In (space group Pm-3m) by PBE → volume 29.2 Å³ per atom; vs experiment: In (I4/mmm): volume 25.49 Å³/atom (diffraction)
WC-type tantalum nitride by PBEsol → volume 10.7 Å³ per atom; vs experiment: volume 10.78 Å³/atom (diffraction)
Hf2SnO6 (space group No. 164) by PBEsol → volume 10.8 Å³ per atom
rock salt lithium fluoride by r2SCAN → volume 8.2 Å³ per atom; vs experiment: volume 8.17 Å³/atom (diffraction)
HgZn3S2Te2 (space group No. 156), (0001)-plane biaxial strain: -1% by Stillinger-Weber (force field) → volume 25.1 Å³ per atom
MgZnO2 (space group P3m1), +1% biaxial strain in the (0001) plane by PET-OMat-S (machine-learned potential) → volume 12.4 Å³ per atom
AgCuAl2 (space group No. 187), (10-10)-plane biaxial strain: +2% by EAM (force field) → volume 15.9 Å³ per atom
GeSi2 (space group C2/m) by PET-MAD-S 1.6 (machine-learned potential) → volume 21.0 Å³ per atom
HfSnGe2O8 (space group I-4m2) by PBE → volume 12.0 Å³ per atom
HfZr2CN2 (space group No. 107), (001)-plane biaxial strain: +1.6% by PBE → volume 12.6 Å³ per atom
Fe2Co3Ni3 (space group P4mm), +1.5% biaxial strain in the (001) plane by MACE-MPA-0 (machine-learned potential) → volume 11.4 Å³ per atom
SiO2 (space group I41/amd) by PBE+D3(BJ) → volume 8.8 Å³ per atom; vs experiment: SiO2 (P3221): volume 12.54 Å³/atom (diffraction)
1T-ferrous chloride (space group No. 164) by r2SCAN+rVV10 → volume 20.4 Å³ per atom; vs experiment: FeCl2 (R-3m): volume 21.91 Å³/atom (diffraction)
lisitsynite (KBSi2O6), at a pressure of 4.5 GPa by PET-OMAD-S+D3(BJ) (machine-learned potential) → volume 11.2 Å³ per atom; vs experiment: KBSi2O6 (P212121) at ambient pressure: volume 12.23 Å³/atom (diffraction)
Sc5InN6 (space group No. 12) by PET-MAD-S 1.6+D3(BJ) (machine-learned potential) → volume 11.4 Å³ per atom
Mg2ZrTiO6 (space group P4/mmm) by SevenNet-0 (machine-learned potential) → volume 12.8 Å³ per atom